Crystal  Symmetry  Case  measured  Theory  Calculated E_g [eV]
rhombohedral BaCa3Pt6Cu2  R3m  -  -  HSE  0.00
monoclinic C30H18  C2/c  -  -  HSE06+D3  1.84
trigonal SrFe2Se6  P-31m  at 1 GPa  -  r²SCAN  0.00
monoclinic CsNa2TaSe3O  Cm  at 2 GPa  -  r²SCAN  3.01
CdGeCl4  C2/m  on the lattice of CdGeBr4  -  GW (G0W0@HSE06)  5.11
Cu2NbVO6  R3  -1.5% uniaxial strain along [0001]  -  r²SCAN  0.80
Mn2MoN  R3m  -1% biaxial strain in the (11-20) plane  -  HISS  0.00
cubic perovskite TlNiF3  Pm-3m  -  -  v2-sregTM  2.04
trigonal V2Pt3S4Se6  P3m1  -  -  HSE06+D3(BJ)  0.00
rhombohedral La5SeP4  R-3m  -  -  HSE  0.00
cubic calcium monotelluride (CaTe)  Pm-3m  at 0.5 GPa  CaTe (Fm-3m) at ambient pressure: optical gap = 4.1 eV  r²SCAN50  2.46
Hf3Si  Cmcm  -  -  GGA-PBEsol  0.00